Q: What does HSE06+D3 give for SrCdI3 (R-3)?
A: The calculated E$_{gap}$ is 2.32 eV.

Task: estimate the r2SCAN result for B4 H1 Ti4 (Pmm2, No. 25).
Answer: V/N 9.6 Å³/atom

Q: What does r2SCAN+rVV10 give for the (110) surface of Li2 Pb1 Rh1 (F$\bar{4}$3m, No. 216)?
A: The WF is 3.92 eV.

Task: estimate the r2SCAN result for Ca2 I1 P2 Sc1 (P$\bar{3}$m1, No. 164).
Answer: density ρ 3.42 g/cm3, formation energy with respect to competing phases 68 meV atom⁻¹ and cohesive energy (E$_{coh}$) 4.29 eV atom⁻¹

Q: What does VASP (PBE) with frozen cores give for tungsten–4% osmium alloy with no applied strain (remark: counted from the easy core)?
A: The hard-core energy E$_{hard}$ is 135 meV per b.

Q: What does r2SCAN give for Rh1 S2 Tl1 (R$\bar{3}$m, No. 166)?
A: The V/N is 20.3 Å³/atom.

Q: What does r2SCAN+rVV10 give for Lu2HfO4I2 (I4/mmm)?
A: The formation energy per atom is -3.19 eV atom⁻¹.

Q: What does r2SCAN+rVV10 give for the (10$\bar{1}$1) surface of Au1 Ge1 Th1 (P6$_3$/mmc, No. 194)?
A: The surface energy γ is 1.50 J m⁻².

Task: estimate the r2SCAN result for Ge1 Ni1 Ti1 (Pnma, No. 62).
Answer: net spin moment 0.00 μ_B/atom

Q: What does r2SCAN give for As2 Ba2 O7 (Pnma, No. 62)?
A: The formation energy per atom is -2.27 eV atom⁻¹.

Q: What does our DFT code (PBEsol) give for 4H-SiC with the addition of 1 C and 2 N (structure 393318)?
A: The E$_{rel}$ (start = 0) is -1.29 eV.

Q: What does r2SCAN give for ordered Ba$_{0.5}$Ca$_{0.5}$TiO$_3$ (R3m, No. 160)?
A: The V/N is 12.3 Å³/atom.

Task: estimate the r2SCAN+rVV10 result for Au4 Lu1 (I4/m, No. 87).
Answer: V/N 18.2 Å³/atom

Task: estimate the HSE06, with the vacuum from r2SCAN+rVV10 result for the (0001) surface of SrHgP2S6 (P312).
Answer: HSE06 ionisation potential (IP) for the lowest-energy facet 7.11 eV and EA (HSE06) 4.68 eV

Task: estimate the VASP (PBEsol) with Borisov's relation result for Cu with 0.5% Zr, 30 nm grains and Σ5(310) boundaries.
Answer: solute content of the grain interiors 0.124 at% and energy of segregation -1.75 eV

Task: estimate the r2SCAN result for As2 Cu1 La1 (P4/nmm, No. 129).
Answer: formation energy per atom -0.99 eV atom⁻¹

Q: What does r2SCAN+D4 give for orthorhombic Ag$_2$SO$_4$ (Fddd, No. 70)?
A: The density ρ is 5.49 g/cm3 and the formation energy with respect to competing phases is -104 meV atom⁻¹.
When it is measured, the density is 5.45 g/cm³ (orthorhombic, 302.4 K).

Q: What does r2SCAN+rVV10 give for Cd2 Cs2 O3 (C2/m, No. 12)?
A: The net spin moment is 0.00 μ_B/atom.

Q: What does r2SCAN give for Li2 O2 Sr1 (P$\bar{3}$m1, No. 164)?
A: The V/N is 11.9 Å³/atom.

Task: estimate the BEEF-vdW result for Al4 Ca1 Tb1 (P$\bar{3}$m1, No. 164) (remark: 4f moments left out).
Answer: net spin moment 0.00 μ_B/atom

Q: What does our DFT code (r2SCAN) give for WS2 with 25% MoS2, doped with 10^20.62 cm⁻³ Nb, grown at 1000 °C with anion share 1 and 10^−4 bar of hydrogen, annealed at 675 °C (remark: hydrogen from H2 or its compound with the anion, whichever gives it the lower chemical potential; an upper limit)?
A: The log10 of the compensating charge density in cm⁻³ is 12.

Q: What does r2SCAN+U give for Mo1 O5 V1 (Cm, No. 8) (remark: the magnetic order is undecided)?
A: The net spin moment is 0.14 μ_B/atom.

Task: estimate the VASP (PBE) and PyCCE result for NV⁻ in 3C-SiC (back-site Sn, [¹³C] = 1.1%, [²⁹Si] = 2.7%).
Answer: isotropic ¹³C hyperfine coupling constant A$_{iso}$ at C1 60.1 MHz, number of nuclear memories per center 0.321, effective transverse relaxation time T$_2$* 2.77 µs and spin-echo coherence time 1.88 ms

Task: estimate the HSE06 result for O1 Zn1 (R3m, No. 160).
Answer: calculated direct band gap 2.46 eV, density ρ 5.66 g/cm3 and formation energy with respect to competing phases -957 meV atom⁻¹
In the lab, O1 Zn1 (P63mc) shows a band gap of 3.28 eV (powder, 300 K, photoluminescence) and a density of 5.66 g/cm³ (300 K).

Q: What does VASP (PBEsol with hybrid band edges) give for 4H-SiC, doped with 10^19.3 cm⁻³ Al and 10^20 cm⁻³ Sn, grown at 2175 °C with anion share 1 and 10^−1 bar of hydrogen (remark: hydrogen from H2 or its compound with the anion, whichever gives it the lower chemical potential)?
A: The log10 of the free hole concentration p in cm⁻³ is 16.97, the acceptor level above the valence band maximum is 0.354 eV and the dopant supersaturation is 1.11 eV.

Q: What does r2SCAN give for Hg1 Pt2 Sc2 (P4mm, No. 99)?
A: The net spin moment is 0.00 μ_B/atom.

Task: estimate the HSE06 result for H6 Os1 Zn2 (Fm$\bar{3}$m, No. 225).
Answer: calculated direct band gap 3.58 eV

Q: What does Quantum ESPRESSO (PBE, equivalent core) give for F–Si–Si–CN dimers at +1% strain?
A: The Si 2p core-level shift of the right atom is 0.48 eV.

Q: What does r2SCAN+rVV10 give for Ga4 Pd3 Sn3 (Im$\bar{3}$m, No. 229)?
A: The density ρ is 8.36 g/cm3, the formation energy with respect to competing phases is 128 meV atom⁻¹, the cohesive energy (E$_{coh}$) is 3.86 eV atom⁻¹ and the electronic DOS g(E$_F$) is 0.47 per eV per atom.

Task: estimate the VASP (PBE) result for F on strained Si(111) (ε = +0.45%).
Answer: grafting energy -0.846 eV per site

Task: estimate the r2SCAN result for interstitial H (H$_\text{i}$) in Al4 La1 Sr1 (Imm2, No. 44).
Answer: H binding energy (one added atom) 0.64 eV, relaxation volume Ω$_{rel}$ of an interstitial hydrogen atom 0.9 Å^3 and total magnetic moment of the cell with one extra H atom relative to the pristine cell -1.11 μ_B

Task: estimate the r2SCAN result for NdSF (P4/nmm) (remark: 4f moments left out).
Answer: net spin moment 0.00 μ_B/atom